Within PBE, ordered In₀.₅Ga₀.₅P₀.₅Sb₀.₅ (P3m1) (+1% biaxial strain in the (0001) plane) (remark: without LO-TO splitting) is found to have a highest Γ-point phonon frequency of 292 1/cm.
Pb₂SnRuO₆ (P4/mmm) was studied in SevenNet-0 (machine-learned potential) (remark: without LO-TO splitting), where its highest Γ-point phonon frequency equals 721 1/cm.
Within MACE-MPA-0+D3(BJ) (machine-learned potential), ordered Sn₀.₂Si₀.₈C (R3m) (remark: without LO-TO splitting) is found to have a highest Γ-point phonon frequency of 853 1/cm.
Within SevenNet-l3i5 (machine-learned potential), LiAgB₂C₂ (P3̄m1) (remark: doubtful: it relaxed to a cell whose proportions differ from the given one's by over 8%; without LO-TO splitting) is found to have a highest Γ-point phonon frequency of 1140 1/cm.
ordered Hf₀.₅Zr₀.₅O₂ (Pc) (-0.5% biaxial strain in the (010) plane) was studied in r²SCAN (remark: without LO-TO splitting), where its highest Γ-point phonon frequency equals 758 1/cm.
A 2D form of CdBrI (+1.6% biaxial strain in its plane) was studied in PET-OMat-S (machine-learned potential) (remark: without LO-TO splitting), where its highest Γ-point phonon frequency equals 146 1/cm.
Pb₂HgSe₃ (P3̄m1) was studied in LDA (remark: without LO-TO splitting), where its highest Γ-point phonon frequency equals 146 1/cm.
tetradymite-type Sb₂SeTe₂ (+2.25% biaxial strain in the (0001) plane) was studied in MACE-MPA-0+D3(BJ) (machine-learned potential) (remark: without LO-TO splitting), where its highest Γ-point phonon frequency equals 172 1/cm. In the lab, unstrained Sb2SeTe2 (rhombohedral tetradymite-type, R-3m) shows a highest zone-centre phonon of 168 cm⁻¹ (300 K, polarised micro-Raman).